Calculated properties

At the DFT (PBEsol) level, Ca2HfSnO6 in P4/mmm (remark: without LO-TO splitting) shows a highest phonon wavenumber at q = 0 (without LO–TO splitting) of 832 cm⁻¹.

At the DFT-LDA level, delta-WN in P-6m2 (remark: without LO-TO splitting) shows a highest phonon wavenumber at q = 0 (without LO–TO splitting) of 495 cm⁻¹.

At the MACE-MPA-0 (machine-learned potential) level, Li₂TaSbO₆ in R-3, #148 (remark: without LO-TO splitting) shows a highest phonon wavenumber at q = 0 (without LO–TO splitting) of 813 cm⁻¹.

At the DFT (PBE) level, PbF2 in Fm-3m (+1.5% shear strain between [110] and [001]) (remark: without LO-TO splitting) shows a highest phonon wavenumber at q = 0 (without LO–TO splitting) of 238 cm⁻¹. In the lab, unstrained PbF2 (Fm-3m) shows a highest zone-centre phonon of 257 cm⁻¹ (300 K, Raman scattering).

According to GFN1-xTB (tight binding), SnSi7C8 in P3m1 (remark: without LO-TO splitting) has a highest phonon wavenumber at q = 0 (without LO–TO splitting) of 884 cm⁻¹.

According to DFT (PBE), wurtzite MgO in P6₃mc, #186 (+1.5% (0001) biaxial strain) (remark: without LO-TO splitting) has a highest phonon wavenumber at q = 0 (without LO–TO splitting) of 512 cm⁻¹. Experimentally, unstrained MgO (rocksalt, Fm-3m) has a highest zone-centre phonon of 396 cm⁻¹ (single crystal, 300 K, infrared spectroscopic ellipsometry).

According to GFN1-xTB (tight binding), In₅As₄Sb in R3m, #160 (remark: without LO-TO splitting) has a highest phonon wavenumber at q = 0 (without LO–TO splitting) of 232 cm⁻¹.

At the PET-MAD-S 1.6 (machine-learned potential) level, Pb₃CdSeTe₃ in Amm2, #38 (remark: without LO-TO splitting) shows a highest phonon wavenumber at q = 0 (without LO–TO splitting) of 135 cm⁻¹.

According to SevenNet-l3i5 (machine-learned potential), La₂ScAlO₆ in R-3, #148 (remark: without LO-TO splitting) has a highest phonon wavenumber at q = 0 (without LO–TO splitting) of 696 cm⁻¹.

According to PET-OMAD-S (machine-learned potential), L12 Pt₃Zn (in the unit cell of Pt₃Ag) (remark: without LO-TO splitting) has a highest phonon wavenumber at q = 0 (without LO–TO splitting) of 171 cm⁻¹.

According to PET-OMat-S (machine-learned potential), RuCoRh in I4mm, #107 (remark: without LO-TO splitting) has a highest phonon wavenumber at q = 0 (without LO–TO splitting) of 252 cm⁻¹.

At the PET-MAD-S 1.6 (machine-learned potential) level, YScAlN₃ in P3m1, #156 (remark: without LO-TO splitting) shows a highest phonon wavenumber at q = 0 (without LO–TO splitting) of 706 cm⁻¹.

According to DFT (PBEsol), MnCo2Ge in Fm-3m (remark: without LO-TO splitting) has a highest phonon wavenumber at q = 0 (without LO–TO splitting) of 277 cm⁻¹.

At the r2SCAN meta-GGA level, 4H-SiC (+2.4% [1-100] uniaxial strain) (remark: without LO-TO splitting) shows a highest phonon wavenumber at q = 0 (without LO–TO splitting) of 919 cm⁻¹. As measured, unstrained SiC (3-layer polytype, F-43m) has a highest zone-centre phonon of 795 cm⁻¹ (Raman).

At the DFT (PBE) level, AlGaN2 in P3m1 (on the lattice of AlInN2) (remark: without LO-TO splitting) shows a highest phonon wavenumber at q = 0 (without LO–TO splitting) of 552 cm⁻¹.

According to PET-OMat-S (machine-learned potential), Zn₅S₃Te₂ in I-4m2, #119 (remark: without LO-TO splitting) has a highest phonon wavenumber at q = 0 (without LO–TO splitting) of 291 cm⁻¹.